Simulation summary

| Crystal | Symmetry | Case | Functional | Result | measured |
|---|---|---|---|---|---|
| bcc Fe (110) | Im-3m | 9.9 Å film | AM05 | vacuum work function 4.7 eV | work function 5.12 eV ((110) face) |
| GeSn2N4 | R3m | - | PET-OMat-S (machine-learned potential) | compression modulus 167 GPa | - |